{"compound": "CuSrTeO₆", "space_group": "P3̄1c", "method": "r2SCAN", "lattice parameter along the a axis [Å]": 5.101, "unit cell dimension c [Å]": 10.82, "ρ_calc [g/cm^3]": 5.101, "average nearest-neighbor distance ⟨dNN⟩ [Å]": 1.990, "minimum first-shell coordination distance d_min of Te [Å]": 1.920, "longest center-to-vertex distance in the Te coordination polyhedron [Å]": 1.920}
{"compound": "Sc3Ti5N8", "space_group": "R-3m", "system": "-1% uniaxial strain along [1-100]", "method": "r2SCAN", "lattice parameter along the a axis [Å]": 6.073, "unit cell dimension c [Å]": 15.07, "ρ_calc [g/cm^3]": 5.002, "average nearest-neighbor distance ⟨dNN⟩ [Å]": 2.135, "minimum first-shell coordination distance d_min of Sc [Å]": 2.193, "longest center-to-vertex distance in the Sc coordination polyhedron [Å]": 2.208}
{"compound": "Sn₃Ge₇Si₂", "space_group": "Cm", "method": "r2SCAN", "lattice parameter along the a axis [Å]": 15.43, "b [Å]": 4.108, "unit cell dimension c [Å]": 9.884, "ρ_calc [g/cm^3]": 5.074, "average nearest-neighbor distance ⟨dNN⟩ [Å]": 2.489, "β (conventional cell) [°]": 105.9}
{"compound": "Hg₂Cd₂MgTe₅", "space_group": "I4̄m2", "system": "-2% uniaxial strain along [001]", "method": "HSE06", "lattice parameter along the a axis [Å]": 4.668, "unit cell dimension c [Å]": 31.99, "ρ_calc [g/cm^3]": 6.137, "average nearest-neighbor distance ⟨dNN⟩ [Å]": 2.824, "minimum first-shell coordination distance d_min of Te [Å]": 2.795, "longest center-to-vertex distance in the Te coordination polyhedron [Å]": 2.842}
{"compound": "SrBa₃Po₄", "space_group": "Pm3̄m", "method": "HSE06", "lattice parameter along the a axis [Å]": 7.104, "ρ_calc [g/cm^3]": 6.187, "average nearest-neighbor distance ⟨dNN⟩ [Å]": 3.552}
{"compound": "Al₃GaAs₂P₂", "space_group": "Pm", "method": "r2SCAN", "lattice parameter along the a axis [Å]": 5.561, "b [Å]": 3.940, "unit cell dimension c [Å]": 7.883, "ρ_calc [g/cm^3]": 3.486, "average nearest-neighbor distance ⟨dNN⟩ [Å]": 2.387, "β (conventional cell) [°]": 90.02}
{"compound": "Pb2Cd2SnS5", "space_group": "I4mm", "system": "+1% biaxial strain in the (110) plane", "method": "HSE06", "lattice parameter along the a axis [Å]": 4.114, "unit cell dimension c [Å]": 29.08, "ρ_calc [g/cm^3]": 6.198, "average nearest-neighbor distance ⟨dNN⟩ [Å]": 2.664, "minimum first-shell coordination distance d_min of Sn [Å]": 2.616, "longest center-to-vertex distance in the Sn coordination polyhedron [Å]": 3.697}
{"compound": "LaY2O4", "space_group": "Cmcm", "system": "-0.75% biaxial strain in the (001) plane", "method": "r2SCAN", "lattice parameter along the a axis [Å]": 3.332, "b [Å]": 11.13, "unit cell dimension c [Å]": 11.09, "ρ_calc [g/cm^3]": 6.149, "average nearest-neighbor distance ⟨dNN⟩ [Å]": 2.296, "minimum first-shell coordination distance d_min of O [Å]": 2.230}
{"compound": "TiHf₃Ba₄O₁₂", "space_group": "Amm2", "method": "r2SCAN", "lattice parameter along the a axis [Å]": 16.41, "b [Å]": 5.862, "unit cell dimension c [Å]": 5.876, "ρ_calc [g/cm^3]": 7.781, "average nearest-neighbor distance ⟨dNN⟩ [Å]": 2.190}
{"compound": "orthorhombic tridymite (silicon(IV) oxide)", "space_group": "C222₁", "system": "+1% uniaxial strain along [100]", "method": "PBEsol", "lattice parameter along the a axis [Å]": 5.052, "b [Å]": 8.874, "unit cell dimension c [Å]": 8.352, "ρ_calc [g/cm^3]": 2.132, "average nearest-neighbor distance ⟨dNN⟩ [Å]": 1.615, "minimum first-shell coordination distance d_min of Si [Å]": 1.610, "experimental value": "SiO2 (C2221): a = 5.034, b = 8.755, c = 8.212 Å (diffraction, on the paper's own axes); unstrained SiO2 (α-tridymite, C2221): density = 2.26 g/cm³"}
{"compound": "Sr3AsClBr2", "space_group": "P4/mmm", "system": "+1% biaxial strain in the (001) plane", "method": "HSE06", "lattice parameter along the a axis [Å]": 6.237, "unit cell dimension c [Å]": 6.267, "ρ_calc [g/cm^3]": 3.631, "average nearest-neighbor distance ⟨dNN⟩ [Å]": 3.118, "minimum first-shell coordination distance d_min of Cl [Å]": 3.118, "longest center-to-vertex distance in the Cl coordination polyhedron [Å]": 3.118}
{"compound": "Al₆Co₅", "space_group": "Immm", "method": "r2SCAN", "lattice parameter along the a axis [Å]": 4.002, "b [Å]": 5.564, "unit cell dimension c [Å]": 11.98, "ρ_calc [g/cm^3]": 5.682, "average nearest-neighbor distance ⟨dNN⟩ [Å]": 2.425, "minimum first-shell coordination distance d_min of Al [Å]": 2.418}